* tetragonal lead zirconate titanate 50/50 (Pb₂ZrTiO₆) (space group P4mm), neutral lead-site vacancy (V_Pb), 30-atom supercell: hybrid DFT (HSE06) calculated widest gap near the Fermi level 2.339 eV, calculated gap between filled and empty levels 1.486 eV
* GaAlN2 (space group P3m1), neutral Ga vacancy (site 2 of 2), 32-atom cell: HSEsol (remark: doubtful) calculated widest gap near the Fermi level 1.002 eV
* 1T-HfSe2 (space group P-3m1), Bi substituting for Hf, 1 in 9: DFT (r2SCAN) calculated widest gap near the Fermi level 0.784 eV, calculated gap between filled and empty levels 0.000 eV; vs measured: undoped HfSe2 (P-3m1): band gap 1.13 eV
* monoclinic lutetium orthotantalate (LuTaO₄) (space group P2/c), niobium atom occupying a tantalum lattice site (Nb_Ta), site fraction 1/4: HSE06@PBE calculated widest gap near the Fermi level 5.968 eV, calculated gap between filled and empty levels 5.968 eV
* monoclinic Y₂Sc₂InN₅ (space group C2/m): PBE0 calculated widest gap near the Fermi level 2.452 eV, calculated gap between filled and empty levels 2.452 eV
* trigonal ordered CdSe₀.₂₅Te₀.₇₅ (space group P3m1), sulfur atom occupying a tellurium lattice site (S_Te) (site 1 of 3), site fraction 1/12: HSE06@PBE calculated widest gap near the Fermi level 0.942 eV, calculated gap between filled and empty levels 0.942 eV
* rhombohedral KYS₂ (space group R3̄m): r2SCAN0 calculated widest gap near the Fermi level 4.299 eV, calculated gap between filled and empty levels 4.299 eV; vs measured: KYS2 (R-3m): band gap 4.01 eV (doped, band edge in photoluminescence excitation)
* HfSiC2 (space group P3m1): DFT-PBEsol calculated widest gap near the Fermi level 0.701 eV, calculated gap between filled and empty levels 0.701 eV
* trigonal GeBi₂Sb₂Se₇ (space group P3m1), titanium atom occupying an antimony lattice site (Ti_Sb) (site 2 of 2), site fraction 1/6: rVV10 (remark: doubtful: the moment doesn't fit the electron count, so bands are partly filled on this k-mesh) calculated widest gap near the Fermi level 0.399 eV, calculated gap between filled and empty levels 0.000 eV
* cubic ordered Mg₀.₂₅Zn₀.₇₅O (space group Pm3̄m): TPSS calculated widest gap near the Fermi level 1.063 eV, calculated gap between filled and empty levels 1.063 eV; vs measured: Mg0.25Zn0.75O (alloy, wurtzite, P63mc): band gap 3.8 eV (film, 300 K, optical absorption)
* triclinic magnesium metasilicate (MgSiO₃) (space group P1̄), copper atom occupying a magnesium lattice site (Cu_Mg), site fraction 1/6: DFT (r2SCAN) calculated widest gap near the Fermi level 2.509 eV, calculated gap between filled and empty levels 1.471 eV; vs measured: undoped MgSiO3 (enstatite, Pbca): band gap 8.8 eV (300 K, normal-incidence specular reflectance)
* WMo3SeTe7 (space group P3m1), Sb substituting for Te (site 4 of 7), 14.3% Sb: TASK (remark: doubtful: the moment doesn't fit the electron count, so bands are partly filled on this k-mesh) calculated widest gap near the Fermi level 0.333 eV, calculated gap between filled and empty levels 0.000 eV
* rhombohedral zinc silicon nitride (ZnSiN₂) (space group R3m), bismuth atom occupying a zinc lattice site (Bi_Zn), site fraction 1/7: r2SCAN+rVV10 calculated widest gap near the Fermi level 1.436 eV, calculated gap between filled and empty levels 0.000 eV
* orthorhombic ordered AlP₀.₅As₀.₅ (space group Pmn2₁), neutral hydrogen interstitial defect (Hᵢ), 32-atom supercell: DFT-PBE calculated widest gap near the Fermi level 1.023 eV, calculated gap between filled and empty levels 0.000 eV
* trigonal GaAlB₄N₆ (space group P3m1), neutral nitrogen-site vacancy (V_N) (site 3 of 6), 48-atom supercell: DFT-PBE (remark: doubtful) calculated widest gap near the Fermi level 1.461 eV, calculated gap between filled and empty levels 0.128 eV
* hexagonal Ga₂ScN₃ (space group P6₃mc), cadmium atom occupying a gallium lattice site (Cd_Ga) (site 1 of 2), doped with 25% cadmium: DFT-PBE calculated widest gap near the Fermi level 0.427 eV, calculated gap between filled and empty levels 0.000 eV